| Crystal | Space group | System | Theory | Remark | Computed bandgap energy [eV] | experiment |
|---|---|---|---|---|---|---|
| Pd$_{3}$Pt$_{3}$GeSi$_{2}$ | P-62m, no. 189 | - | HSE03+SOC | - | 0.00 | - |
| SnSi$_{4}$C$_{3}$Ge$_{2}$ | Cm, no. 8 | - | HLE17 | - | 0.00 | - |
| TaWMo2P4 | Amm2 | - | HSE | - | 0.00 | - |
| MoSe$_{3}$ | Imma, no. 74 | - | HSEsol | - | 0.00 | - |
| rock-salt InAs | - | - | AM05 | - | 0.00 | InAs (phase not stated): band gap 0.36 eV (300 K, thermal band gap) |
| LaNbO4 | I41/a | - | DFT-LDA | - | 4.22 | LaNbO4 (monoclinic fergusonite, C2/c): band gap 4.35 eV (powder, UV-vis diffuse reflectance) |
| SnFeLa$_{2}$ | R3m, no. 160 | - | HSE | not the ground state; doubtful: it relaxed to a cell whose proportions differ from the given one's by over 8% | 0.00 | - |
| ZnCu$_{2}$Ti$_{3}$ | P4/mmm, no. 123 | - | r²SCAN | - | 0.00 | - |
| BiO$_{2}$ | C2/c, no. 15 | ε_[100] = -1.6%, uniaxial | HSE | doubtful: this method may have relaxed the cell to another structure than the given one | 2.58 | unstrained BiO2 (C2/c): band gap 2.0 eV (powder) |
| AlCuPt$_{2}$ | Fm-3m, no. 225 | - | HISS | - | 0.00 | - |
| BaPd2Cu3 | P6/mmm | on the lattice of BaNi2Cu3 | SG4 | - | 0.00 | - |
| Zr$_{2}$N | I4$_{1}$/amd, no. 141 | +1.5% (001) biaxial strain | HSE | - | 0.00 | - |
| ZrGe$_{2}$O$_{6}$ | Cm, no. 8 | - | OFR2 | - | 3.85 | - |
| Bi$_{4}$Se$_{4}$Br$_{3}$Cl | Cm, no. 8 | - | HSE06+D3(BJ) | - | 1.89 | - |
| Al$_{2}$Ta$_{3}$Zr | Fmm2, no. 42 | - | HISS | - | 0.00 | - |
| InCd$_{2}$NaSe$_{3}$S | Cm, no. 8 | - | GGA-PBEsol | - | 1.01 | - |